GaPdHf (P-6m2) was studied in PBEsol+SOC (remark: without LO-TO splitting), where its highest Γ-point phonon frequency equals 233 1/cm. Within PET-OMat-S (machine-learned potential), TaW2MoSi8 (Cmmm) is found to have a bulk modulus B of 202 GPa. Within DFT-r2SCAN, fluorite-type LaH2 (Fm-3m) (+2% biaxial strain in the (110) plane) is found to have an atomic volume of 15.6 Å^3/atom. Measurements on unstrained LaH2 (Fm-3m) find a volume of 15.00 Å³/atom (diffraction). Within DFT-r2SCAN, Ga₂InBAs₄ (R3m) ((0001)-plane biaxial strain: -2.4%) is found to have a lowest zone-centre optic mode frequency (negative when imaginary) of 41.31 1/cm. Within DFT (LDA), Cd₂CsBO₃Cl₂ (R32) is found to have a hole eff. mass (directional harmonic avg.) of 2.021 mₑ, a Voigt–Reuss–Hill shear modulus of 8.06 GPa, an isotropic Young's modulus in the Voigt–Reuss–Hill (VRH) scheme of 22.04 GPa, an elastic tensor component C11 of 65.78 GPa, an elastic tensor component C12 of 32.91 GPa and an elastic tensor component C13 of 20.73 GPa. AgZr₂Ti (Cmmm) was studied in PET-MAD-S 1.6 (machine-learned potential), where its atomic volume equals 20.4 Å^3/atom. Within DFT-PBEsol, BiLi₄K₂Sb (Pmm2) ([001] axis strained uniaxially by -1.5%) is found to have a strain energy per atom of 0.224 meV per atom and a uniaxial stress (+ tensile, − compressive) of -0.177 GPa. VAg₂BaS₄ (I222) was studied in DFT-HSE06 (remark: doubtful), where its calculated bandgap energy equals 0.72 eV. Be₂PN₃ (Cmc2₁) was studied in PET-OMAD-S (machine-learned potential), where its bulk modulus B equals 220 GPa. Within DFT-r2SCAN, MgTe₂ (magnesium ditelluride) (Pnnm) is found to have a calculated E_g^dir of 1.041 eV. Within rVV10, h-boron nitride (+1.5% [11-20]/[1-100] shear strain) is found to have a calculated E_g^dir of 4.596 eV. Experimentally, BN (hexagonal layered, P63/mmc) has a smallest direct gap of 6.36 eV (film, 300 K, photocurrent excitation spectroscopy). ZnPt₂Rh (Cmmm) ((001)-plane biaxial strain: -3%) was studied in DFT-r2SCAN, where its density of states within about 0.2 eV of the Fermi energy equals 0.758 states/eV per atom, its Fermi velocity averaged over the Fermi surface equals 5.015 10⁵ m/s, its strain energy per atom equals 35.26 meV per atom and its mean in-plane normal stress in the tension-positive convention equals -12.32 GPa. KZrF5 (Immm) was studied in DFT (LDA), where its ΔH_f equals -3.77 eV per atom. SrBaAs₂ (P-6m2) was studied in DFT-r2SCAN, where its lowest zone-centre optic mode frequency (negative when imaginary) equals 91.32 1/cm. Within SCAN, Ni₂TiP₂ (I4/mmm) is found to have a density of states within about 0.2 eV of the Fermi energy of 0.340 states/eV per atom. Within PBEsol+DMFT, MoRe₂S₅Se (Cm) is found to have a largest persistent d-electron local moment in the paramagnet of 0.022 μ_B and a largest equal-time local magnetic moment of any d shell of 1.723 μ_B. GaLi₃Ca₂ (Cm) was studied in optB88-vdW, where its calculated bandgap energy equals 0.00 eV. Sr2LaSbO6 (C2/m) was studied in DFT-r2SCAN, where its hole eff. mass (directional harmonic avg.) equals 1.789 mₑ. AlPO₄ (aluminium phosphate) (P2₁) ((001)-plane biaxial strain: +1.2%) was studied in DFT-r2SCAN, where its lowest zone-centre optic mode frequency (negative when imaginary) equals 35.81 1/cm. Within DFT-r2SCAN, AlMo₃CN (P-3m1) is found to have a crystallographic density D_x of 7.828 g/cm3, an average nearest-neighbor distance of 2.245 Å, a length of lattice vector a of 2.902 Å, a cell parameter along the c axis of 19.83 Å and a mean radius of the first coordination shell around the molybdenum site of 2.162 Å. Within DFT (LDA), MgScIrGe (F-43m) is found to have a calculated bandgap energy of 0.49 eV. Within DFT-r2SCAN, Sn₄AgCo₂ (R-3m) is found to have a ΔH_f of 0.08 eV per atom. Within SevenNet-0 (machine-learned potential), GaBa₂O₄ (I4/mmm) is found to have an elastic tensor component C44 of 30.47 GPa, a VRH Poisson's ratio of 0.325, a longitudinal wave velocity of the polycrystalline aggregate of 4.785 km/s, a transverse elastic wave velocity in the polycrystal of 2.439 km/s and a Debye temperature Θ_D from the average sound velocity of 323.5 K. cubic Laves phase Pt₂Na was studied in optB88-vdW, where its ΔH_f equals -0.37 eV per atom. Within PBEsol+DMFT, Rh₃AsP (I2₁2₁2₁) ((100)-plane biaxial strain: +2.4%) is found to have a largest persistent d-electron local moment in the paramagnet of 0.059 μ_B, a largest equal-time local magnetic moment of any d shell of 1.188 μ_B and a quasiparticle mass renormalisation of 1.109. Within DFT-PBEsol, NiBaPF (P4/nmm) ((001)-plane biaxial strain: +0.8%) is found to have a density of states within about 0.2 eV of the Fermi energy of 0.410 states/eV per atom, a strain energy per atom of 0.984 meV per atom and a mean in-plane normal stress in the tension-positive convention of 0.873 GPa. Within DFT-HSE06, wurtzite beryllium telluride (P6₃mc) (+2.4% biaxial strain in (0001), no Poisson relaxation) is found to have a calculated E_g^dir of 3.254 eV. In the lab, unstrained BeTe (zinc blende, F-43m) shows a smallest direct gap of 4.1 eV (300 K, optical reflection). Rb₂HfCl₆ (rubidium hafnium chloride) (P-3m1) (using the Rb₂TiCl₆ cell parameters) was studied in GW (G0W0@HSE06), where its calculated bandgap energy equals 7.17 eV. Within DFT (LDA), Pb₃S₂Se (Immm) is found to have a ΔH_f of -0.58 eV per atom. Within MACE-MPA-0 (machine-learned potential), Al₂La₆O (Fm-3m) is found to have an atomic volume of 28.3 Å^3/atom. NiRh₂ZnC (P4/mmm) was studied in vdW-DF-cx, where its calculated bandgap energy equals 0.00 eV. Within AM05, AgSr₂LiO₄ (P4/mmm) is found to have an elastic tensor component C13 of 29.88 GPa, an elastic tensor component C33 of 166.7 GPa, an elastic tensor component C44 of 41.27 GPa, a VRH Poisson's ratio of 0.257, a longitudinal wave velocity of the polycrystalline aggregate of 5.572 km/s and a transverse elastic wave velocity in the polycrystal of 3.186 km/s.